Simulation summary

Compound  Symmetry  Method  Vibrationally corrected PBEsol equilibrium volume at 300 K [Å³ per atom]  measured
Ti₂BC  P3̄m1, no. 164  PBEsol, at 300 K with vibrations  10.56  -
Bi₃Sr₄  I4̄3d, no. 220  PBEsol, at 300 K with vibrations  36.74  volume = 36.81 Å³/atom (diffraction)